First-principles data

Calculations on V3(PO4)2 (P21/c, monoclinic) with r2SCAN+U and HSE06 yield an electronic dielectric constant of 2.94, an ionic dielectric constant of 2.34, an index of refraction (n) of 1.71, a birefringence of 0.036, a reflectance in the transparent region below the gap of 0.069 and an electronic polarizability volume of 15.7 Å³ per formula unit.

Calculations on CaZnFe(AsO4)2(O2) (P-1, triclinic) with r2SCAN+U and HSE06 yield an electronic dielectric constant of 3.49, an ionic dielectric constant of 9.91, an index of refraction (n) of 1.87, a birefringence of 0.198, a reflectance in the transparent region below the gap of 0.092 and an electronic polarizability volume of 19.9 Å³ per formula unit.

In the lab, Pb2(SO4)F2 (C2/c) shows a refractive index of 1.872 (grandreefite, single crystal, at 589 nm, least principal value). Calculations on Pb2(SO4)F2 (C2/c) with r2SCAN yield an electronic dielectric constant of 3.52, an ionic dielectric constant of 25.3, an index of refraction (n) of 1.88, a birefringence of 0.008, a reflectance in the transparent region below the gap of 0.093 and an electronic polarizability volume of 14.2 Å³ per formula unit.

With r2SCAN, we obtain for Ga3SiCN3 (Pm) an electronic dielectric constant of 5.62, an ionic dielectric constant of 4.44, an index of refraction (n) of 2.37, a birefringence of 0.047, a reflectance in the transparent region below the gap of 0.165 and an electronic polarizability volume of 12.8 Å³ per formula unit.

Calculations on GeTe2F12 (Pnnm, orthorhombic) with r2SCAN yield an electronic dielectric constant of 2.18, an ionic dielectric constant of 4.71, an index of refraction (n) of 1.47, a birefringence of 0.097, a reflectance in the transparent region below the gap of 0.037 and an electronic polarizability volume of 16.4 Å³ per formula unit.

As measured, NaLiSi2O5·2H2O (C2/c) has a refractive index of 1.516 (silinaite, at 589 nm, middle principal value). Calculations on NaLiSi2O5·2H2O (C2/c) with r2SCAN yield an electronic dielectric constant of 2.33, an ionic dielectric constant of 2.91, an index of refraction (n) of 1.53, a birefringence of 0.004, a reflectance in the transparent region below the gap of 0.043 and an electronic polarizability volume of 10.9 Å³ per formula unit.

With HSE06, we obtain for Tb2Te4O11 (C2/c, monoclinic) an electronic dielectric constant of 4.19, an index of refraction (n) of 2.05, a birefringence of 0.270, a reflectance in the transparent region below the gap of 0.118 and an electronic polarizability volume of 30.6 Å³ per formula unit.

With r2SCAN and PBEsol, we obtain for Gd4Al4O11 (Pm, monoclinic) an electronic dielectric constant of 7.27, an ionic dielectric constant of 17.3, an index of refraction (n) of 2.70, a birefringence of 0.104, a reflectance in the transparent region below the gap of 0.211 and an electronic polarizability volume of 33.3 Å³ per formula unit.

Calculations on InAlS2 (C2/c, monoclinic) with r2SCAN and r2SCAN+rVV10 yield an electronic dielectric constant of 8.96, an index of refraction (n) of 2.99, a birefringence of 1.195, a reflectance in the transparent region below the gap of 0.249, an electronic polarizability volume of 16.5 Å³ per formula unit and a frequency of the highest polar LO mode of 481 cm-1.

Measurements on CrO(OH) (R-3m) find a refractive index of 2.155 (at 589 nm, middle principal value). Calculations on CrO(OH) (R3m) with r2SCAN+U+rVV10 and HSE06 yield an electronic dielectric constant of 3.95, an ionic dielectric constant of 5.02, an index of refraction (n) of 1.99, a birefringence of 0.148, a reflectance in the transparent region below the gap of 0.109 and an electronic polarizability volume of 4.07 Å³ per formula unit.

Calculations on KNaV2O6 (C2/c, monoclinic) with HSE06 yield an electronic dielectric constant of 2.97, an index of refraction (n) of 1.72, a birefringence of 0.139, a reflectance in the transparent region below the gap of 0.070 and an electronic polarizability volume of 14.0 Å³ per formula unit.

Calculations on C6H12Cl2GeSe2 (Cmc21) with r2SCAN and r2SCAN+rVV10 yield an electronic dielectric constant of 3.68, an ionic dielectric constant of 2.28, an index of refraction (n) of 1.92, a birefringence of 0.464, a reflectance in the transparent region below the gap of 0.099 and an electronic polarizability volume of 30.7 Å³ per formula unit.

With HSE06, we obtain for In3GaO6 (Cmc21, orthorhombic) an electronic dielectric constant of 4.12, an index of refraction (n) of 2.03, a birefringence of 0.041, a reflectance in the transparent region below the gap of 0.116 and an electronic polarizability volume of 14.8 Å³ per formula unit.

Calculations on Zn2SnS4 (I-42m, tetragonal) with HSE06 yield an electronic dielectric constant of 5.35, an index of refraction (n) of 2.31, a birefringence of 0.058, a reflectance in the transparent region below the gap of 0.157 and an electronic polarizability volume of 22.3 Å³ per formula unit.

When TeO2 (P41212) is measured, the electronic permittivity is 5.38 (alpha, tetragonal paratellurite, single crystal, along c, 300 K, FT-IR reflectance), the refractive index is 2.26 (at 633 nm) and the size of the birefringence is 0.16 (paratellurite, single crystal, at 589 nm). With HSE06, we obtain for α-TeO2 (P41212, tetragonal) an electronic dielectric constant of 4.73, an index of refraction (n) of 2.17, a birefringence of 0.129, a reflectance in the transparent region below the gap of 0.137 and an electronic polarizability volume of 5.98 Å³ per formula unit.

With HSE06, we obtain for YAgSe2 (P-421m, tetragonal) an electronic dielectric constant of 7.33, an index of refraction (n) of 2.71, a birefringence of 0.123, a reflectance in the transparent region below the gap of 0.212 and an electronic polarizability volume of 15.9 Å³ per formula unit.

With HSE06, we obtain for Gd2WO6 (P212121, orthorhombic) an electronic dielectric constant of 4.17, an index of refraction (n) of 2.04, a birefringence of 0.029, a reflectance in the transparent region below the gap of 0.117 and an electronic polarizability volume of 14.8 Å³ per formula unit.

Calculations on ZnNi3O7 (R-3, rhombohedral) with HSE06 yield an electronic dielectric constant of 7.57, an index of refraction (n) of 2.75, a birefringence of 1.069, a reflectance in the transparent region below the gap of 0.218 and an electronic polarizability volume of 18.1 Å³ per formula unit.

With r2SCAN, we obtain for Al5As3Se3 (Pmm2) an electronic dielectric constant of 6.66, an ionic dielectric constant of 2.43, an index of refraction (n) of 2.58, a birefringence of 0.027, a reflectance in the transparent region below the gap of 0.195 and an electronic polarizability volume of 41.3 Å³ per formula unit.

With HSE06, we obtain for Cu2Mg11O13 (C2/m, monoclinic) an electronic dielectric constant of 3.38, an index of refraction (n) of 1.84, a birefringence of 0.127, a reflectance in the transparent region below the gap of 0.087 and an electronic polarizability volume of 25.7 Å³ per formula unit.

Calculations on Ba2TbSbO6 (Fm-3m) with HSE06 yield an electronic dielectric constant of 3.82, an index of refraction (n) of 1.96, a birefringence of 0.000, a reflectance in the transparent region below the gap of 0.105 and an electronic polarizability volume of 17.5 Å³ per formula unit.

Calculations on KCdB3O6 (C2/c, monoclinic) with HSE06 yield an electronic dielectric constant of 2.49, an index of refraction (n) of 1.58, a birefringence of 0.111, a reflectance in the transparent region below the gap of 0.050 and an electronic polarizability volume of 11.3 Å³ per formula unit.

With HSE06, we obtain for BaCa3F8 (Pm-3m, cubic) an electronic dielectric constant of 2.16, an index of refraction (n) of 1.47, a birefringence of 0.000, a reflectance in the transparent region below the gap of 0.036 and an electronic polarizability volume of 11.9 Å³ per formula unit.

With r2SCAN+U and HSE06, we obtain for SrMnSeO6 (P312, trigonal) an electronic dielectric constant of 3.96, an ionic dielectric constant of 6.62, an index of refraction (n) of 1.99, a birefringence of 0.370, a reflectance in the transparent region below the gap of 0.110 and an electronic polarizability volume of 13.4 Å³ per formula unit.